{"formula": "Zr2TiGeO8", "sg": "Cm", "case": "+2% biaxial strain in the (100) plane", "xc": "PET-OMAD-S (machine-learned potential)", "cell volume per atom [Å³ per atom]": 13}
{"formula": "VTaNb₂N₄", "sg": "P3m1, No. 156", "case": "P3m1-type order, 9% pairs of dissimilar atoms", "xc": "PET-OMat-S (machine-learned potential)", "cell volume per atom [Å³ per atom]": 10}
{"formula": "SiSn", "sg": "Imm2, No. 44", "case": "(001) in-plane biaxial strain of -1.2%", "xc": "PBE", "cell volume per atom [Å³ per atom]": 27}
{"formula": "Sn₂Ge₃Si₃", "sg": "Cm, No. 8", "xc": "PBEsol", "cell volume per atom [Å³ per atom]": 24}
{"formula": "Ba₂InSbSe₅", "sg": "Cmc2₁, No. 36", "case": "uniaxial strain ε = +0.75% along [001]", "xc": "PBEsol", "cell volume per atom [Å³ per atom]": 29, "expt.": "unstrained Ba2InSbSe5 (Cmc21): volume 29.56 Å³/atom (153 K, diffraction)"}
{"formula": "HfWO₅", "sg": "I4mm, No. 107", "xc": "PBE", "cell volume per atom [Å³ per atom]": 20}
{"formula": "B2 CoFe", "sg": "Pm3̄m, No. 221", "xc": "PBE", "cell volume per atom [Å³ per atom]": 11, "expt.": "volume 11.66 Å³/atom (diffraction)"}
{"formula": "NaLiTa₂O₄", "sg": "P3̄m1, No. 164", "case": "(0001) in-plane biaxial strain of -0.8%", "xc": "PBE", "cell volume per atom [Å³ per atom]": 10}